| compound | space group | case | method | remark | volume [Å³/atom] | measured |
|---|---|---|---|---|---|---|
| FeSi-type RuSi | P213 | - | DFT (PBEsol) | - | 13 | - |
| WMoGe$_{2}$Si$_{2}$ | Cm, No. 8 | - | AM05 | - | 14 | - |
| CdSnMoO6 | P312 | - | LDA+U | - | 12 | - |
| BaSrTi2O6 | Pm | - | rigid-ion Morse (force field) | doubtful | 12 | - |
| Ge$_{2}$ZrSiO$_{6}$ | Amm2, No. 38 | - | DFT (r2SCAN) | - | 13 | - |
| Ga2SeS | P-6m2 | at 3 GPa | DFT-LDA | - | 21 | - |
| RuNi | R-3m, No. 166 | +1% biaxial strain in the (0001) plane | DFT (PBE) | - | 13 | - |
| BC$_{2}$P | P222$_{1}$, No. 17 | -2.4% uniaxial strain along [100] | DFT (PBE) | - | 8 | - |
| K$_{2}$CuGaCl$_{6}$ | Fm-3m, No. 225 | at 3 GPa | PET-OMat-S (machine-learned potential) | - | 22 | - |
| MgZnO2 | I-42d | - | SevenNet-l3i5 (machine-learned potential) | - | 13 | - |
| Hf$_{2}$SnGeO$_{8}$ | Cmmm, No. 65 | +1% biaxial strain in the (001) plane | MACE-MPA-0 (machine-learned potential) | - | 12 | - |
| cubic SrSnO$_{3}$ | - | - | LAK | - | 14 | SrSnO3 (Pnma): volume = 13.13 Å³/atom (diffraction) |
| CSi2N4 | P21/m | -1% uniaxial strain along [010] | MACE-MPA-0 (machine-learned potential) | - | 9 | - |
| Pb$_{2}$YNbO$_{6}$ | Fm-3m, No. 225 | - | DFT-LDA | - | 14 | - |
| Sn$_{4}$SiGe$_{3}$ | Cm, No. 8 | +1.5% biaxial strain in the (001) plane | optB88-vdW | - | 31 | - |
| Ti$_{4}$WC$_{5}$ | R-3m, No. 166 | - | MACE-MPA-0 (machine-learned potential) | - | 10 | - |